[MACE-MPA-0 (machine-learned potential)] Mn2LaGe2 [#139], (001) biaxial strain, ε = -4.5%: strain energy Es = 21.09 meV/atom, mean in-plane stress σ∥ (positive = tensile) = -3.922 GPa
[HSE06 hybrid DFT] BiSbSeTe2, sheet: calculated direct gap Eg,dir = 1.496 eV
[r2SCAN meta-GGA] TiTaGe2Si2 [F222], +3% shear strain between [010] and [001]: calculated bandgap energy = 0.00 eV
[r2SCAN meta-GGA] GeBiSbTe4 [#12]: a-axis lattice constant = 26.73 angstrom, b-axis lattice constant = 4.304 angstrom, cell length c = 7.526 angstrom, volumetric mass density = 7.048 g/cm^3, average nearest-neighbour interatomic distance = 2.996 angstrom, β angle of the conventional unit cell = 95.79 °
[PET-OMat-S (machine-learned potential)] PbSi5C2Ge4 [#8]: G_VRH = 54.19 GPa, E_VRH = 133.2 GPa, Poisson's ratio (Hill) = 0.229, aggregate compressional wave velocity VP = 5.656 km s⁻¹, shear sound speed (polycrystalline) = 3.353 km s⁻¹, Debye temperature ΘD from the average sound velocity = 414.3 K
[r2SCAN meta-GGA] rock-salt HfC [Fm-3m]: volume per atom = 12.4 Å^3/atom
[PET-OMat-S+D3(BJ) (machine-learned potential)] SrPbHf2O6 [Amm2], -0.8% uniaxial strain along [010]: volume per atom = 13.8 Å^3/atom
[PET-OMat-S (machine-learned potential)] Ni3Co [#166] (remark: without LO-TO splitting): maximum zone-center phonon frequency (no LO-TO splitting) = 294 cm^-1
[r2SCAN meta-GGA] In5N2As3 [#160], uniaxially strained by +1.6% along [0001]: volume per atom = 23.1 Å^3/atom
[r2SCAN meta-GGA] Ti2SiGe3 [C2], +1% uniaxial strain along [001]: volume per atom = 15.4 Å^3/atom
[DFT (PBEsol)] TiPb2O4 [#139]: volume per atom = 13.8 Å^3/atom
[PBE+U] Sr3Cr2WO9 [P63/mmc]: a-axis lattice constant = 5.646 angstrom, cell length c = 14.03 angstrom
[DFT (PBEsol)] NiCoRu [#8], +2.4% (100) biaxial strain, out-of-plane dimension fixed: density of states within about 0.2 eV of the Fermi energy = 1.387 states/eV per atom, spin polarisation near the Fermi level = -15.37 %, maximum spin magnetic moment on a single atom = 1.498 Bohr magnetons, strain energy Es = 21.73 meV/atom, mean in-plane stress σ∥ (positive = tensile) = 12.08 GPa
[PET-OMat-S (machine-learned potential)] SnTa6Ge [#200], (001) biaxial strain, ε = +1.5%: volume per atom = 18.4 Å^3/atom
[TPSS] WMoRuO9 [P4mm] (remark: doubtful): density of states within about 0.4 eV of the Fermi energy = 0.329 states/eV per atom
[DFT-LDA] PdNiOSe [#8]: density of states within about 0.4 eV of the Fermi energy = 0.617 states/eV per atom
[AM05] CdCaAsI [#25], pressurized to 1 GPa (remark: doubtful): hole conductivity effective mass (directional harmonic mean) = 1.863 m₀
[DFT (PBE)] NiFe2Cr [#99]: magnetic moment per atom = 1.16 μ_B/atom
[r2SCAN meta-GGA] AlPO4 [#82], (001) biaxial strain, ε = +2%: static relative permittivity = 3.6 [experiment: unstrained AlPO4 (phase not stated): static permittivity 3 (microwave dielectric ceramic)]
[PET-OMat-S (machine-learned potential)] Ga2InN3 [Immm]: volume per atom = 10.9 Å^3/atom
[DFT (PBEsol)] TiMg2GeO6 [#146], (0001) biaxial strain, ε = +3.6%: effective mass of electrons = 1.26 m₀
[DFT (PBE)] TaVO4 [#65]: volumetric mass density = 7.255 g/cm^3, average nearest-neighbour interatomic distance = 2.003 angstrom, a-axis lattice constant = 6.617 angstrom, b-axis lattice constant = 6.743 angstrom, cell length c = 3.035 angstrom, minimum distance from V to any other atom = 2.007 angstrom
[DFT (PBEsol)] Nb2Hf3C5 [#166], pressurized to 10 GPa: volume per atom = 11.3 Å^3/atom
[optB88-vdW] hcp Li [#194], uniaxially strained by +2% along [11-20]: volume per atom = 19.8 Å^3/atom [experiment: unstrained Li (P63/mmc): volume 21.34 Å³/atom (78 K, diffraction)]